Computed values

| formula | space group | system | theory | average volume per atom [A^3/atom] | experiment |
|---|---|---|---|---|---|
| HfTi3N4 | Cmmm | - | r2SCAN | 10.1 | - |
| tetragonal CCd₂Rb₄S₂ | P4/mmm | - | PET-MAD-S 1.6 (machine-learned potential) | 30.1 | - |
| Ba2AlTaO6 | P4/mmm | - | PBE | 13.3 | - |
| Zn4VN4 | P-43m | at 2.5 GPa | PBEsol | 11.3 | - |
| magnesite (CMgO₃) | R3̄c | - | PBEsol | 9.3 | volume = 9.29 Å³/atom (diffraction) |
| hexagonal Au₂HgIn | P6̄m2 | at 0.5 GPa | PBE | 22.8 | - |
| tetragonal Al₃Cu | P4/mmm | - | PBEsol | 14.7 | - |
| YPaO4 | I41/amd | +3% biaxial strain in the (001) plane | PBEsol | 13.2 | - |
| rhombohedral IK₃S | R3 | - | PBE+D3(BJ) | 41.2 | - |
| monoclinic ordered Sn₀.₇₅Si₀.₂₅O₂ | P2 | - | PBEsol | 10.8 | - |
| monoclinic AsB₂N | Cm | - | GFN1-xTB (tight binding) | 10.5 | - |
| EuCo4Ni5In2 | P4/mbm | - | PBE+U | 14.0 | - |
| MgCd4Zn3O8 | Pm | - | LDA | 13.3 | - |
| tetragonal HfO₆Pb₂Sn | I4mm | - | SevenNet-0 (machine-learned potential) | 14.3 | - |
| cubic CoSi | F4̄3m | - | PBE | 16.4 | - |
| Cu3Au-type MnNi₃ | - | - | MEAM (force field) | 11.3 | volume = 11.60 Å³/atom (diffraction) |